1. CaOs3PtSb12 (space group R-3): r2SCAN ρ 9.12 g/cm3, energy relative to competing phases -21 meV per atom, atomization energy per atom 3.99 eV/atom
2. LiAg3Ni2O6 (space group C2/m): r2SCAN+U E_f -0.83 eV/atom
3. LiCaAlF6 (space group P-31c), temperature: 300: r2SCAN highest principal lattice thermal conductivity (LTC) at 300 K from an r2SCAN phonon BTE calculation 4.88 W/mK, lattice contribution to the thermal conductivity at 300 K (directional average, single isotope per element, r2SCAN + BTE) 4.65 W/mK, four-phonon contribution to the total scattering rate of heat-carrying phonons at 300 K (BTE, r2SCAN) 7.0 %, thermal-conductivity-weighted median phonon mean free path at 300 K from r2SCAN BTE calculations 21.6 nm, κL along a at 300 K (BTE, r2SCAN) 4.53 W/mK, lattice thermal conductivity along the b axis at 300 K (BTE, r2SCAN) 4.53 W/mK; vs measured: thermal conductivity = 5.5 W/(m K) (single crystal)
4. C20H56Br (space group C2), wavelength: 633, thickness: 10: r2SCAN redness (a*) 19, color coordinate b* 34, chroma C* 39, flat-surface absorptance averaged over the solar spectrum 76 %, daylight transmittance at a film thickness of 10 nm 99 %, spectral bandwidth of optical hyperbolicity 1.70 eV
5. (001) Bi4Ta6Nb12O13 surface (space group P4/mmm): r2SCAN surface energy σ 0.37 J/m^2
6. 4H polytype of InSb: HSE06 theoretical direct band gap 0.30 eV, ρ 5.60 g/cm3, energy relative to competing phases -220 meV per atom; vs measured: InSb (zincblende, F-43m): band gap = 0.18 eV (298 K), density = 5.7751 g/cm³ (300 K)
7. TlAgZn2As2S6 (space group I-42m): r2SCAN magnetic moment 0.00 μB per atom
8. (100) Rb2Sn2O3 surface (space group Pnma): r2SCAN ionization potential (IP) 3.83 eV
9. La3Mg (space group P4/mmm): PBEsol with the coupling to phonons linear specific heat coefficient 29.63 mJ/(mol K²)
10. Ni(ClO4)Cl (space group C2/c): r2SCAN+U G 12 GPa, Young's modulus E 32 GPa
11. orthorhombic ZnSiN2: DD-r2SCANH with spin-orbit coupling theoretical band gap 5.57 eV
12. Be3P2 (space group I-42d): r2SCAN theoretical band gap 1.16 eV
13. BiInTe2 (space group R3m): r2SCAN G 11 GPa, Young's modulus E 28 GPa
14. (01-14) Ta8MoGa2Sn surface (space group P-3m1): r2SCAN vacuum work function 4.51 eV
15. BaSn5S6 (space group Pmn21): r2SCAN+rVV10 K0 34 GPa
16. Mg2MnAu3Sb3 (space group I-4m2): r2SCAN E_f -0.39 eV/atom
17. (101) Ga2SiO5 surface (space group P-1): r2SCAN surface energy σ 1.11 J/m^2
18. KCdGaSb2 (space group Pnma): HSE06+D3 theoretical band gap 0.00 eV
19. SnV6O8F6 (space group C2/m), temperature: 300: Boltzmann equation in PET-OMat, on a structure that the potential relaxed and DFT didn't average lattice thermal conductivity at 300 K from the Boltzmann transport equation with a machine-learned potential 8.55 W/mK, lattice thermal conductivity (LTC) along the highest-LTC direction, MLFF-based BTE, 300 K 17.32 W/mK, lowest principal lattice thermal conductivity (LTC) at 300 K from a phonon BTE calculation with a machine learning potential (MLP) 4.10 W/mK, lattice thermal conductivity anisotropy ratio κ_max/κ_min at 300 K (BTE, machine-learned potential) 4.23, average isotopically pure lattice thermal conductivity at 300 K (BTE, machine-learning potential) 8.59 W/mK, mean relative phonon linewidth at 300 K (BTE, machine-learning potential) 1.65 %
20. TlBiS2 (space group R-3m): r2SCAN+rVV10 atomic volume 26.8 Å³ per atom; vs measured: volume = 26.59 Å³/atom (295 K, diffraction)
21. Sc2O3 (space group C2/m): PBE0 magnetic moment 0.00 μB per atom
22. Pb2Bi7Se (space group R3m): r2SCAN+rVV10 atomic volume 34.1 Å³ per atom
23. ordered Ga0.5Al0.5GeSi2Te (space group R-3m): r2SCAN+rVV10 ρ 4.13 g/cm3, energy relative to competing phases 16 meV per atom, atomization energy per atom 4.08 eV/atom
24. SbSe (space group Cmce), temperature: 600, bands: hse06, carriers: electrons, doping: 19: strained cells' stresses (r2SCAN+rVV10) AMSET input longitudinal modulus 53 GPa
25. NiAu2GeO4 (space group P2/m): r2SCAN+U K0 174 GPa
26. Ca2Sb2O7 (space group Imma): a calculation of effective masses (r2SCAN on HSE06's structure, without spin-orbit coupling) conduction-band density of states effective mass 0.35 mₑ, hole density-of-states effective mass 3.90 mₑ, direction-averaged hole mass 2.29 mₑ, minimum interband spacing to the next-higher band over near-edge electron states 2.94 eV, electron effective mass in the lightest direction 0.33 mₑ, effective electron mass mn* in the direction of largest mass 0.38 mₑ
27. wurtzite NH4F: HSE06 with spin-orbit coupling conduction-band-edge spin splitting calculated with HSE06 0.000 meV, Eg (HSE06+SOC) 7.79 eV, VBM spin splitting (HSE06) 0.000 meV, linear spin-splitting coefficient at the conduction band minimum (HSE06) 0.00 eV Å, Eg^dir − Eg (HSE06+SOC) 0.26 eV, valence-band-edge valley splitting calculated with HSE06 0.000 meV
28. Ba3AlO4 (space group I4/mcm): r2SCAN atomic volume 18.6 Å³ per atom
29. TiMoC2 (space group I41/amd): PBEsol E_f -0.51 eV/atom
30. Na4CdTl3 (space group P-4m2): r2SCAN E_f -0.18 eV/atom
31. hexagonal Sb2Te (space group P-3m1): r2SCAN+D4 ρ 6.62 g/cm3, energy relative to competing phases 57 meV per atom, density of states at the Fermi energy 0.05 per eV per atom
32. Pb6Bi4SnTe11Se2 (space group P-1): r2SCAN K0 28 GPa